- CuPt-ordered GaAs₀.₅Sb₀.₅, -2.25% biaxial strain in the (0001) plane, other dimensions held: r2SCAN+D3(BJ) DOS within ~0.2 eV of EF 0.008 states/eV per atom
- D022 VPd₃ (I4/mmm), on the lattice of TaPd3: DFT-LDA magnetization M 0.15 μB per atom
- palladium titanium nickel germanide (Pd₂TiNiGe₂) (P6̄m2): DFT (PBEsol) formation energy -0.38 eV/atom
- Sc₂SeTe₂ (P6̄m2), +1% biaxial strain in the (0001) plane: DFT (PBE) (remark: doubtful) DOS within ~0.2 eV of EF 0.058 states/eV per atom
- ordered Ta₁.₅Nb₀.₅VN₃ (P321), -0.8% biaxial strain in the (0001) plane: DFT (PBEsol) E_strained − E_unstrained 3.090 meV atom⁻¹, average in-plane normal stress (+ tensile, − compressive) -5.609 GPa
- Hf2Ti5IrSi8 (Pm): DFT (PBE) (remark: doubtful: it includes the strain energy of another functional's geometry) formation energy -0.70 eV/atom
- ordered In₀.₅Ga₀.₅Se (P6₃mc): optB88-vdW formation energy -0.54 eV/atom
- MnO₂ (manganese dioxide) (P4₂/mnm), on the lattice of PtO2: DFT-LDA electronic density of states at the Fermi level N(EF) 0.569 states/eV per atom, spin polarization near EF 99.69 %, maximum spin magnetic moment on a single atom 2.947 μ_B; vs experiment: unstrained MnO2 (P42/mnm): ordered moment 2.34 μB (for Mn)
- Mg2Zn3O5 (I-4m2), -0.75% uniaxial strain along [001]: PET-MAD-S 1.6 (machine-learned potential) average volume per atom 11.8 Å^3/atom
- hafnium ruthenium nitride (HfRuN₂) (P6̄m2): DFT (PBEsol) average volume per atom 10.7 Å^3/atom
- ordered Ge₀.₂₅Sn₀.₇₅O₂ (P4̄m2): DFT (PBE) bulk modulus B 143 GPa
- MnCo₄Ni₃ intermetallic (P4̄m2): PET-OMat-S (machine-learned potential) Hill shear modulus 81.60 GPa, Hill-averaged Young's modulus 210.0 GPa, elastic stiffness c11 220.1 GPa, elastic stiffness c12 131.2 GPa, elastic stiffness c13 137.8 GPa, elastic stiffness c33 221.8 GPa
- strontium aluminum bismuth oxide (Sr₂AlBiO₆) (Fm3̄m): RPBE (remark: doubtful: it includes the strain energy of another functional's geometry) formation energy -2.03 eV/atom
- Fe3Au (Pm-3m): DFT (PBEsol) Debye temperature derived from elastic moduli 353.6 K
- indium aluminum oxide (InAlO₃) (Pm3̄m): DFT (PBEsol) DOS within ~0.2 eV of EF 0.260 states/eV per atom, Hill shear modulus 89.57 GPa, Hill-averaged Young's modulus 233.1 GPa, elastic stiffness c11 298.5 GPa, elastic stiffness c12 143.9 GPa, elastic stiffness c44 98.83 GPa
- Mo2SeTe3 (Pm): SCAN DOS within ~0.4 eV of EF 0.289 states/eV per atom
- MoSeTe, 2D sheet: MACE-MPA-0 (machine-learned potential) (remark: without LO-TO splitting) highest Γ-point phonon frequency 304 cm-1
- ordered Hf₀.₅Zr₀.₅S₂, 2D sheet, +3% biaxial strain in its plane: MS2 conduction band minimum below the vacuum level 5.04 eV
- rhombohedral bismuth ferrite, at 15 GPa: DFT (PBE) average volume per atom 11.4 Å^3/atom; vs experiment: BiFeO3 (R3c) at ambient pressure: volume 12.36 Å³/atom (296 K, diffraction)
- zinc-blende aluminum nitride, at 3 GPa: MEAM (force field) average volume per atom 10.3 Å^3/atom; vs experiment: AlN (P63mc) at ambient pressure: volume 10.43 Å³/atom (diffraction)
- indium gallium arsenide (In₂GaAs₃) (I4̄m2), on the lattice of In2GaP3: PET-OMat-S (machine-learned potential) Hill shear modulus 25.14 GPa, Hill-averaged Young's modulus 68.91 GPa, elastic stiffness c11 129.0 GPa, elastic stiffness c12 57.89 GPa, elastic stiffness c13 78.53 GPa, elastic stiffness c33 110.5 GPa
- BiScO₃ (bismuth scandate) (Pm3̄m): MACE-MPA-0 (machine-learned potential) formation energy -2.19 eV/atom
- niobium tungsten molybdenum sulfide (NbWMo₂S₈) (Imm2), -0.5% biaxial strain in the (010) plane: vdW-DF average volume per atom 20.0 Å^3/atom
- TlGaBi₂ intermetallic (P3m1): PET-OMat-S (machine-learned potential) (remark: without LO-TO splitting) highest Γ-point phonon frequency 153 cm-1